DFT results

Q: What does r²SCAN+rVV10 give for CdTi(BO3)2 (P-31c)?
A: The volume is 10.1 Å³/atom.

Task: estimate the DFT-r2SCAN result for KIrO3 (Cmcm).
Answer: largest atomic moment 0.32 μB, magnetisation 0.00 T, size of the spin polarisation at Fermi level 0.0 % and lead of parallel spins over the best other order -10 meV per magnetic atom

Task: estimate the Boltzmann equation in r²SCAN, with Tl's mass set to 70 result for BaCu7Tl3P16 (P-43n) (temperature: 300, mass of: Tl, mass: 70.0).
Answer: mean lattice thermal conductivity at 300 K by the Boltzmann equation in r2SCAN, with one element's mass changed 2.34 W/(m K), lattice thermal conductivity in its best direction at 300 K by the Boltzmann equation in r2SCAN, with one element's mass changed 2.34 W/(m K), lattice thermal conductivity in its worst direction at 300 K by the Boltzmann equation in r2SCAN, with one element's mass changed 2.34 W/(m K), ratio of the best direction's lattice thermal conductivity to the worst's at 300 K by the Boltzmann equation in r2SCAN, with one element's mass changed 1.00, mean lattice thermal conductivity with one isotope of each element at 300 K by the Boltzmann equation in r2SCAN, with one element's mass changed 2.35 W/(m K) and mean width of the phonons, as a share of their frequency, at 300 K by the Boltzmann equation in r2SCAN, with one element's mass changed 1.8 %

Task: estimate the isotropic Eliashberg theory in PBEsol result for Li5Ge2 (R-3m).
Answer: superconducting temperature by isotropic Eliashberg theory 0.0 K

Task: estimate the r²SCAN+rVV10 result for Y2RuCl2 (R-3m) (remark: the magnetic order is undecided).
Answer: largest atomic moment 0.40 μB, magnetisation 0.05 T, size of the spin polarisation at Fermi level 48 % and lead of parallel spins over the best other order 0.0 meV per magnetic atom

Task: estimate the phonons alone in PBEsol, at 300 K result for KCu10Se2 (P4/mmm).
Answer: mean free path of electrons at 300 K 12.7 nm

Q: What does DFT-r2SCAN give for BaSb2Po5 (P4/mmm)?
A: The lowest optical vibration at Γ is -146 cm⁻¹ and the highest vibration at Γ, without the longitudinal shift is 141 cm⁻¹.

Task: estimate the r²SCAN+rVV10 result for Ta3Si2N6 (P-3m1).
Answer: volume 10.5 Å³/atom

Q: What does DFT-PBEsol give for ThOs3C (Pm-3m)?
A: The resistivity at 300 K of a square wire 8 nm wide is 38.0 μΩ cm.

Q: What does r²SCAN+U+V give for rock-salt chromium nitride (element: Cr)?
A: The mean U by linear response in r2SCAN is 5.97 eV and the mean V to the ligands by linear response in r2SCAN is 0.83 eV.

Task: estimate the DFT-r2SCAN result for ZrPdSn (F-43m).
Answer: density 8.18 g/cm³, energy above competing phases -164 meV/atom and cohesive energy 5.21 eV/atom
Measurements on it find a density of 8.32 g/cm³ (AgAsMg type, powder, X-ray density).

Q: What does DFT-r2SCAN give for CaAlSiN3 (CASN) (Cm)?
A: The formation energy is -1.50 eV/atom.

Q: What does the Bethe-Salpeter equation (on r²SCAN's bands) give for BiBr3 (C2/m)?
A: The binding energy of the lowest singlet exciton by the Bethe-Salpeter equation is 0.440 eV and the height of the lowest singlet exciton above the lowest triplet is 258.5 meV.

Task: estimate the DFT-HSE06 result for In2TeSe2 (Cc).
Answer: calculated band gap 1.61 eV

Q: What does DFT-r2SCAN give for Ti2InB2 (P-6m2)?
A: The phonon-limited resistivity at 300 K is 14.1 μΩ cm.

Q: What does DFT-r2SCAN give for Ac3Th (P4/mmm)?
A: The calculated band gap is 0.00 eV.

Q: What does r²SCAN, of the electrons alone, at long wavelengths give for Sc2Cr3O12 (P213)?
A: The refractive index is 1.859 and the birefringence is 0.000.

Q: What does DFT-r2SCAN give for HfSnO3 (R3m)?
A: The formation energy is -2.70 eV/atom.

Q: What does DFT-r2SCAN give for Li2SnGeS4 (I-42m)?
A: The volume is 20.4 Å³/atom.

Q: What does DFT-r2SCAN give for ZrNb (P4/mmm)?
A: The density is 7.40 g/cm³, the energy above competing phases is 57 meV/atom, the cohesive energy is 6.00 eV/atom and the states at Fermi level is 1.44 per eV per atom.

Task: estimate the a calculation of effective masses (r²SCAN on HSE06's structure, without spin-orbit coupling) result for LiGaO2 (lithium gallate) (I-42d).
Answer: hole mass in the lightest direction 2.05 mₑ, hole mass in the heaviest direction 2.48 mₑ, holes' distance to the next band at their edge 0.00 eV, electrons' least distance to the next band, among the states near their edge 3.03 eV and holes' least distance to the next band, among the states near their edge 0.00 eV

Q: What does Boltzmann equation in PBEsol give for wolframite-type ScTaO4 (P2/c)?
A: The mean lattice thermal conductivity at 300 K by the Boltzmann equation in PBEsol is 8.38 W/(m K).

Q: What does DFT-r2SCAN give for BeUO4 (Cmcm)?
A: The volume is 12.3 Å³/atom.

Task: estimate the anisotropic Eliashberg theory in PBEsol result for Au2TlPb3 (P-4m2).
Answer: superconducting temperature by anisotropic Eliashberg theory 2.3 K

Task: estimate the r²SCAN+rVV10 result for ZnV2O6 (zinc metavanadate) (R3).
Answer: density 4.56 g/cm³ and cohesive energy 5.47 eV/atom
When ZnV2O6 (C2) is measured, the density is 4350 kg/m³.

Task: estimate the DFT-r2SCAN result for Ba2Hg (I4/mmm).
Answer: phonon-limited resistivity at 300 K along the best direction 36.88 μΩ cm

Task: estimate the DFT-r2SCAN result for Li3IrAl4 (R3m).
Answer: net magnetic moment 0.00 μB/atom

Task: estimate the DFT-r2SCAN result for BaBi2O4 (C2/m).
Answer: density-of-states mass of the electrons 2.01 mₑ, electron mass in the lightest direction 0.95 mₑ, electron mass in the heaviest direction 16.14 mₑ, electrons' distance to the next band at their edge 0.48 eV, density-of-states mass of the holes 3.85 mₑ and hole mass in the lightest direction 1.01 mₑ

Q: What does DFT-PBEsol give for SrPtAl4Si2 (P4/mmm)?
A: The formation energy is -0.58 eV/atom.

Task: estimate the r²SCAN with independent particles and r²SCAN's gap result for Na2MgSi (P63/mmc).
Answer: electronic permittivity by independent particles 14.30 and spread of the onset of absorption between polarisations 0.66 eV

Task: estimate the DFT-PBEsol result for Li3NiNCl (Imm2).
Answer: density 2.23 g/cm³ and states at Fermi level 0.20 per eV per atom

Task: estimate the r²SCAN+rVV10 result for BaAlGeH (P-3m1).
Answer: volume 21.5 Å³/atom
As measured, BaAlGeH (P3m1) has a volume of 21.32 Å³/atom (300 K, diffraction).